{"formula": "Co2NiCu2", "sg": "P3m1", "case": "+1.5% uniaxial strain along [0001]", "xc": "WC", "near-Fermi-level density of states (DOS, window half-width ≈ 0.2 eV) [states/eV per atom]": 0.841, "electron spin polarization in an energy window around E_F [%]": -60.07, "maximum spin magnetic moment on a single atom [μB]": 1.676}
{"formula": "CaCu5-type lanthanum pentanickel", "xc": "vdW-DF", "average volume per atom [Å³ per atom]": 15.0, "experimental value": "volume = 14.42 Å³/atom (diffraction)"}
{"formula": "θ-CuGa2", "case": "+0.5% uniaxial strain along [110]", "xc": "DFT (LDA)", "near-Fermi-level density of states (DOS, window half-width ≈ 0.2 eV) [states/eV per atom]": 0.241, "mean Fermi speed [10⁵ m/s]": 11.44, "strain energy E_s [meV/atom]": 0.164, "uniaxial stress (tension positive) [GPa]": 0.719}
{"formula": "AlN", "sg": "F-43m", "xc": "DFT-PBE", "average ε_∞": 4.617, "directionally averaged long-wavelength refractive index": 2.149, "birefringence n_∥ − n_⊥ relative to the optic axis": 0.000, "experimental value": "electronic permittivity = 4.2 (zinc blende); AlN (P63mc): refractive index = 2.11 (at 1550 nm, 300 K)"}
{"formula": "dimagnesium plumbide (Mg2Pb)", "sg": "Fm-3m, no. 225", "xc": "PET-OMat-S (machine-learned potential)", "ΔE_f [eV/atom]": -0.04, "experimental value": "formation enthalpy = -52.72 kJ/mol (antifluorite, 300 K)"}
{"formula": "Ta2NbWO8", "sg": "P-1, no. 2", "xc": "DFT-PBE", "average volume per atom [Å³ per atom]": 11.7}
{"formula": "In2GaAl2P5", "sg": "R3m", "xc": "SevenNet-l3i5 (machine-learned potential)", "lowest zone-center optical phonon frequency (negative if imaginary) [cm⁻¹]": 45.27}
{"formula": "W2Mo2SeS7", "sg": "Cm", "xc": "r2SCAN+rVV10", "harmonic mean of the directional hole effective masses [m_0]": 0.669}
{"formula": "YScSi2O7", "sg": "C2, no. 5", "case": "+2% uniaxial strain along [100]", "xc": "DFT-PBEsol", "static ε_r": 10.5}
{"formula": "ordered GaTe0.6S0.4", "sg": "I4/mmm, no. 139", "case": "at 4 GPa", "xc": "r2SCAN+D4", "near-Fermi-level density of states (DOS, window half-width ≈ 0.2 eV) [states/eV per atom]": 0.316}
{"formula": "Ti2Sn", "sg": "P63/mmc", "case": "+0.5% biaxial strain in the (0001) plane", "xc": "DFT-PBEsol", "remark": "doubtful", "near-Fermi-level density of states (DOS, window half-width ≈ 0.2 eV) [states/eV per atom]": 0.625}
{"formula": "Ti2AgIn", "sg": "P4mm, no. 99", "case": "-1% uniaxial strain along [100]", "xc": "DFT (LDA)", "c-axis length [Å]": 6.270, "density ρ [g/cm3]": 7.730, "average nearest-neighbor distance [Å]": 2.782, "d_min(Ti–first shell) [Å]": 2.729, "mean transverse normal strain [%]": 0.705}